Formula, Space group, Case, Functional, Remark, Result, measured
Ga₂Mn₂Ge, #116, -, GGA-PBE, -, formation enthalpy 0.09 eV per atom, -
VRuO₄, #65, -0.5% biaxial strain in the (001) plane, PBEsol+U, -, cell volume per atom 10.0 A^3/atom, -
NbLa₃O₇, #63, -3.6% biaxial strain in the (001) plane, PET-OMat-S (machine-learned potential), -, cell volume per atom 14.6 A^3/atom, unstrained NbLa3O7 (Cmcm): volume 15.01 Å³/atom (diffraction)
SiCl₃, #12, -, LDA, without LO-TO splitting, highest optical phonon frequency at Γ 619 1/cm, -
WTiO₅, #31, -0.8% biaxial strain in the (001) plane, GGA-PBE, -, hole effective mass (harmonic mean over directions) 2.474 mₑ; strain energy 1.198 meV atom⁻¹; mean in-plane stress (negative in compression) -1.820 GPa, -
MnCoSn2, Fm-3m, -2.4% biaxial strain in the (111) plane, GGA-PBEsol, not the ground state, a-axis lattice constant 6.194 Å; volumetric mass density 9.819 g cm⁻³; average distance from each atom to its closest neighbor 2.671 Å; min. Mn–1NN distance 2.673 Å; longest center-to-vertex distance in the Mn coordination polyhedron 2.710 Å; strain perpendicular to the (111) plane -0.712 %, -
InSc₂YN₄, #99, -1.5% biaxial strain in the (001) plane, GGA-PBEsol, -, a-axis lattice constant 3.216 Å; unit cell dimension c 9.423 Å; volumetric mass density 5.959 g cm⁻³; average distance from each atom to its closest neighbor 2.211 Å; min. Y–1NN distance 2.285 Å; longest center-to-vertex distance in the Y coordination polyhedron 2.476 Å, -
Bi₂AgS₃Br, #11, -2.4% uniaxial strain along [100], GGA-PBEsol, -, longest center-to-vertex distance in the Bi coordination polyhedron 3.176 Å; mean transverse strain ε_trans 0.832 %, -
GaTe, -, sheet, GGA-PBEsol, -, lowest Γ-point phonon frequency excluding acoustic modes (imaginary reported as negative) 43.50 1/cm, -
PbSnSSe, #160, -, PET-OMAD-S (machine-learned potential), without LO-TO splitting, highest optical phonon frequency at Γ 183 1/cm, -
Mo₃NbC₂N₂, #6, -, r²SCAN, -, a-axis lattice constant 5.030 Å; b lattice parameter 2.909 Å; unit cell dimension c 5.725 Å; volumetric mass density 8.579 g cm⁻³; average distance from each atom to its closest neighbor 2.187 Å; conventional-cell β 90.03 degrees, -
WO₃, #113, +1.5% uniaxial strain along [110], GGA-PBEsol, -, strain energy 1.531 meV atom⁻¹; stress along the uniaxial loading direction (positive for tension) 2.326 GPa, -